At the r²SCAN level, Ba₂CaAl₃Si₃ (No. 187) shows a volume per atom of 25.8 A^3/atom. At the GGA-PBE level, cubic Laves phase GdPt₂ shows a modulus of rigidity (G) of 73 GPa and a Young's modulus of 189 GPa. According to r²SCAN, MnPdHg₈ (No. 139) has a net magnetization of 0.00 μB/atom. In experiments on CsAu3Se2 (P-3m1), the volume is 29.64 Å³/atom (diffraction). According to HSEsol, CsAu₃Se₂ (No. 164) has a volume per atom of 30.7 A^3/atom. At the HSE06 level, Cs₂Zn₃O₄ (No. 72) shows a formation energy of -1.38 eV atom⁻¹. At the r²SCAN level, LaRe₂Ni₉ (No. 166) shows a volume per atom of 12.7 A^3/atom. At the r²SCAN level, V₂MnCoB₄ (No. 25) shows a formation energy of -0.55 eV atom⁻¹. According to r²SCAN, BaThS₅ (No. 47) has a crystal density of 5.02 g/cm³, a cohesive energy per atom of 4.86 eV atom⁻¹ and a Fermi-level density of states of 0.091 per eV per atom. At the r²SCAN+rVV10 level, Sr(NH₃)₂Cl₂ (No. 12) shows a net magnetization of 0.00 μB/atom. According to r²SCAN+U+rVV10, Rb2MnBrCl4 (P4/mmm) has a volume per atom of 31.4 A^3/atom. At the r²SCAN+rVV10 level, Lu2CCl2 (R-3m) shows a calculated offset of the lowest direct gap above the band gap Eg in a free-standing single layer of 0.14 eV, an ionisation energy of a free-standing layer of 5.85 eV, a vacuum potential step across an isolated monolayer of 0.00 eV, a calculated band gap increase from bulk to freestanding monolayer of 0.03 eV and a net magnetic moment per unit area of a freestanding monolayer of 0 μB per nm². According to r²SCAN, Ac₃ZrAs₅ (No. 176) has a volume per atom of 26.6 A^3/atom. At the GGA-PBE level, Ho2MgSi2 (P4/mbm) shows a formation energy of -0.71 eV atom⁻¹. According to r²SCAN+rVV10, PtBrCl (Cm) has a formation energy of -0.37 eV atom⁻¹. At the HSE06 level, alpha-Pb₂BiVO₆ shows a calculated bandgap of 3.73 eV. According to r²SCAN, K₃NpMo₂O₁₀ (No. 2) (remark: the magnetic order is undecided) has a net magnetization of 0.00 μB/atom.